Simulation summary

The (001) surface plane of Ni$_4$Pt$_3$Co$_2$ in C2/m, No. 12 (slab thickness = 11.1 Å) was studied in HSE, where its theoretical bandgap equals 0.00 eV.

Within GGA-PBEsol, GaAl$_2$InBP$_5$ in Cm, No. 8 is found to have a theoretical bandgap of 0.27 eV.

A sheet of Sn2PtSe6 in R-3 (2 layers) was studied in vdW-DF3-opt2, where its theoretical bandgap equals 1.15 eV.

The (100) surface plane of PdRhAs in P4/nmm, No. 129 (slab thickness = 5.8 Å) was studied in HISS, where its theoretical bandgap equals 0.00 eV.

MgYPd4Sn2 in R-3m was studied in HSE, where its theoretical bandgap equals 0.00 eV.

AlNa$_2$F$_5$ in C2/m, No. 12 was studied in N12-SX, where its theoretical bandgap equals 8.88 eV.

Within GGA-PBEsol, the (10$\bar{1}$1) surface plane of Pt$_6$Co$_7$ in R$\bar{3}$m, No. 166 (slab thickness = 12.1 Å) is found to have a theoretical bandgap of 0.00 eV.

Pt$_5$SbSi in P4/mmm, No. 123 was studied in HSEsol, where its theoretical bandgap equals 0.00 eV.

When AlLiSe2 (Pna21) is measured, the band gap is 3.6 eV (powder, optical band gap). AlLiSe2 in I-42d was studied in HSE, where its theoretical bandgap equals 3.94 eV.

Within HSE, the (100) surface plane of VTiO$_4$ in Pmma, No. 51 (slab thickness = 3.8 Å) (remark: doubtful) is found to have a theoretical bandgap of 1.82 eV.

The (110) surface plane of AuURbTe$_3$ in Cmcm, No. 63 (slab thickness = 8.3 Å) was studied in r²SCAN, where its theoretical bandgap equals 0.67 eV.

Within HSE, the (100) surface of Pd7CuP2 in I4/mmm (5.8 Å film) is found to have a theoretical bandgap of 0.00 eV.